Simulation summary

crystal; symmetry; experimental value; theory; remark; result
AuGa2; Fm-3m, cubic; -; vdW-DF2; -; K0 30 GPa
LiCaAlF6; P-31c; a = 5.02, c = 9.67 Å (colquiriite); revPBE+D3; -; "a 5.066 Å; c lattice constant 9.706 Å"
Co2TiGa; Fm-3m; saturation moment per atom = 0.188 μB (L2_1); r2SCAN+D4; in its own antiferromagnetic order; magnetization M 0.00 μ_B/atom
rock-salt TaC; -; shear modulus = 221 GPa, Young's modulus = 560 GPa, Poisson's ratio = 0.24 (face centered cubic), C11 = 595 GPa (B1, single crystal, ultrasonics), C12 = 150 GPa (B1, single crystal, neutron data); revPBE; -; "effective isotropic shear modulus μ 215 GPa; orientation-averaged Young's modulus 526 GPa; ν_iso 0.224; C11 704 GPa; C12 124 GPa; C13 124 GPa"
rock-salt LaP; Fm-3m; -; r2SCAN+D3; -; theoretical band gap Eg 0.07 eV
BeI2; I4_1/acd, tetragonal; volume = 33.01 Å³/atom (diffraction); r2SCAN-L; -; average volume per atom 35.3 Å³/atom
perovskite KCoF3; -; highest zone-centre phonon = 423 cm⁻¹ (at room temperature, by infrared reflectivity, on a single crystal); HSE06+D3; without LO-TO splitting; highest optical phonon frequency at Γ 441 cm⁻¹
chalcopyrite CuInS2; I-42d, tetragonal; band gap = 1.53 eV (chalcopyrite, 300 K); HSEsol; -; theoretical direct band gap 1.27 eV